We ran PET-OMat-S (machine-learned potential) on Rh2MnSe6 in C2/m and found that its bulk modulus K is 77 GPa.
We ran PBEsol on 8H-SiC in P63mc and found that its optical transition energy (median) is 7.177 eV.
When Na2PbSnO4 in P-6m2 is calculated with PBEsol, the computed bandgap is 0.0 eV.
Measurements on PbO (phase not stated) find a bulk modulus of 23.1 GPa. When lead(II) oxide in Fm-3m is calculated with PBEsol, the bulk modulus K is 96 GPa.
In the lab, C6H6S6 (P21/c) shows a volume of 14.51 Å³/atom (293 K, diffraction). We ran rVV10 on C₆H₆S₆ in P2₁/c and found that its atomic volume is 13 Å³/atom.
When V2Mn3CoSi2 in R3m is calculated with r2SCAN+rVV10, the formation energy from the elements is -0.5 eV atom⁻¹.
We ran MS-B86bl on Ba₄SbTe₂Br in I4/mmm (remark: doubtful) and found that its electron band mass is 0.41 m0.
When MgCd2SnS4 in Imm2 is calculated with r2SCAN+rVV10, the optical transition energy (median) is 4.170 eV.
When monoclinic WO3 in P21/c (+1.5% biaxial strain in the (010) plane) is calculated with PBEsol (remark: doubtful), the reciprocal of the direction-averaged inverse hole effective mass is 1.619 m0.
When CdZn5Se4Te2 in P31m (-1.6% biaxial strain in the (0001) plane) is calculated with GLLB-SC, the electron band mass is 0.11 m0.
When PbTi2GeO6 in Fm-3m (at 8 GPa) is calculated with PBEsol, the atomic volume is 11 Å³/atom.
Experimentally, FeCo2Sn (Fm-3m) has a saturation moment per atom of 1.295 μB (film, 5 K, magnetometry). When FeCo₂Sn in P4/mmm (+1.6% biaxial strain parallel to (001)) is calculated with PBEsol, the magnetic moment per atom is 1.3 μ_B/atom.